PBEsol run on BaCa2Zn2CdIn (space group R-3m), (2,2) superlattice finished: formation enthalpy = -0.27 eV atom⁻¹
PBEsol run on ordered PbSe0.5S0.5 (space group R-3m), (2,2) superlattice finished: formation enthalpy = -0.55 eV atom⁻¹
PBEsol run on PtPdNiAl (space group Pmmm) finished: calculated E_gap = 0.00 eV
PBEsol run on Co2Cu2NiAg (space group Cm), (2,2) superlattice finished: density = 9.671 g/cm3, average nearest-neighbor distance ⟨dNN⟩ = 2.444 Å, a-axis length = 10.75 Å, lattice parameter b = 3.600 Å, unit cell dimension c = 7.300 Å, β (conventional cell) = 90.28 degrees
PBEsol run on ordered ZnSi0.5Ge0.5P2 (space group Pm), (1,1) superlattice finished: formation enthalpy = -0.16 eV atom⁻¹
r2SCAN run on ferroelectric LiTaO3 (space group R3c) finished: CBM effective mass = 1.09 m₀
r2SCAN run on Sn3Se (space group Pmm2) finished: formation enthalpy = -0.12 eV atom⁻¹
HSE06 run on ordered Hf0.5Zr0.5RuN2 (space group P2/m) finished: calculated E_gap = 1.56 eV
LDA run on fcc Co finished: mean density of states in a window of roughly ±0.4 eV centred on EF = 1.326 states/eV per atom, spin polarization P close to the Fermi level = -35.16 %, maximum local spin moment = 1.547 μB, MAE (positive for easy axis) = 0.000 meV/atom, E_MCA/V (easy axis positive) = 0.000 MJ/m³, M_orb for the most magnetic atomic species = 0.075 μB [lab value: magnetic anisotropy constant -0.07 MJ/m³ (fcc, 298 K); Co (cubic close-packed (fcc), nanocrystalline, Fm-3m): ordered moment 1.8 μB (film, 21.6 nm, for Co, 300 K, SQUID magnetometry)]
HSE06 run on LaYTa2O8 (space group P2), 1 + 1 superlattice finished: mean atomic volume = 13.0 A^3/atom
WC run on AgAu (space group P4/nmm), 2 + 2 superlattice finished: calculated E_gap = 0.00 eV
HSEsol run on ordered Ta1.5Nb1.5Te (space group R-3), (2,2) superlattice finished: mean density of states in a window of roughly ±0.4 eV centred on EF = 0.412 states/eV per atom
r2SCAN+SOC run on SrAgIn2Sn (space group I4mm) finished: mean density of states in a window of roughly ±0.4 eV centred on EF = 0.230 states/eV per atom
HSE06 run on BaSrGaNbO6 (space group R-3m), (2,2) superlattice finished: calculated E_gap = 4.91 eV
PBEsol run on AlGaN2 (space group P-4m2), 2 + 2 superlattice finished: density = 4.743 g/cm3, average nearest-neighbor distance ⟨dNN⟩ = 1.914 Å, a-axis length = 3.141 Å, unit cell dimension c = 8.851 Å, average bond length from Ga to its 4 closest atoms = 1.943 Å, average bond length from Al to its 4 closest atoms = 1.899 Å
HSE06 run on CsAuSeS (space group P2/m), 4 + 4 superlattice finished: mean atomic volume = 31.8 A^3/atom
PET-MAD-S 1.6 (machine-learned potential) run on CsRbAgCuTe2 (space group P3m1), (1,1) superlattice finished: formation enthalpy = -0.73 eV atom⁻¹
PET-OMAD-S+D3(BJ) (machine-learned potential) run on In2H2SeS (space group P1), (1,1) superlattice (remark: doubtful: it relaxed to a cell whose proportions differ from the given one's by over 8%) finished: isotropic shear modulus μ (Hill approximation) = 9.34 GPa, VRH-averaged elastic modulus E = 24.06 GPa, maximum zone-centre phonon frequency ω_max of the modelled cell = 3900 cm-1, polycrystalline Poisson's ratio ν (Hill average) = 0.288
vdW-DF3-opt1 run on V2CSn MAX phase (space group P63/mmc) finished: mean density of states in a window of roughly ±0.4 eV centred on EF = 0.778 states/eV per atom
PBEsol run on TiCuAu (space group P6/mmm), (2,2) superlattice finished: formation enthalpy = -0.20 eV atom⁻¹
LDA run on inverse Heusler Mn2CoGe (remark: doubtful) finished: mean density of states in a window of roughly ±0.4 eV centred on EF = 0.789 states/eV per atom, maximum local spin moment = 2.988 μB
r2SCAN run on Sb3Te2 (space group R-3m) finished: mean atomic volume = 32.3 A^3/atom
r2SCAN run on SrRhNiSb2 (space group P4/nmm) finished: mean density of states in a window of roughly ±0.4 eV centred on EF = 0.587 states/eV per atom
r2SCAN run on Co4Pt2Al3Ga3 (space group Pmmm), 2 + 2 superlattice finished: calculated E_gap = 0.00 eV
r2SCAN run on Co2NiPdSi4 (space group P1), 2 + 2 superlattice finished: density = 7.125 g/cm3, average nearest-neighbor distance ⟨dNN⟩ = 2.335 Å, a-axis length = 4.510 Å, lattice parameter b = 4.516 Å, unit cell dimension c = 9.050 Å, average bond length from Ni to its 13 closest atoms = 2.564 Å
HSE06 run on ordered Hf2CTe0.5Se0.5 (space group R3m), (1,1) superlattice finished: calculated E_gap = 0.00 eV
PET-OMat-S (machine-learned potential) run on Ti4MnCr (space group Cmmm), (1,1) superlattice finished: formation enthalpy = -0.08 eV atom⁻¹
PBEsol run on TaTeSe3 (space group Ama2) finished: formation enthalpy = -0.48 eV atom⁻¹
HSEsol run on SrCaPd2Ga (space group C2), (1,1) superlattice finished: mean density of states in a window of roughly ±0.4 eV centred on EF = 0.394 states/eV per atom
BEEF-vdW run on Hf4MnFe3 (space group P4/mmm) finished: spin polarization P close to the Fermi level = -14.87 %, maximum local spin moment = 0.360 μB
PET-MAD-S 1.6 (machine-learned potential) run on Pd6SnPb (space group R-3m), (2,2) superlattice finished: isotropic shear modulus μ (Hill approximation) = 49.19 GPa, VRH-averaged elastic modulus E = 131.2 GPa, polycrystalline Poisson's ratio ν (Hill average) = 0.334, polycrystalline longitudinal sound velocity = 4.032 km s⁻¹, aggregate shear-wave velocity VS = 2.015 km s⁻¹, elastic Debye temperature θD = 264.2 K
r2SCAN-L run on ordered Hf1.5Zr1.5Pt2Ni (space group Pm), (1,1) superlattice (remark: doubtful: it includes the strain energy of another functional's geometry) finished: formation enthalpy = -0.89 eV atom⁻¹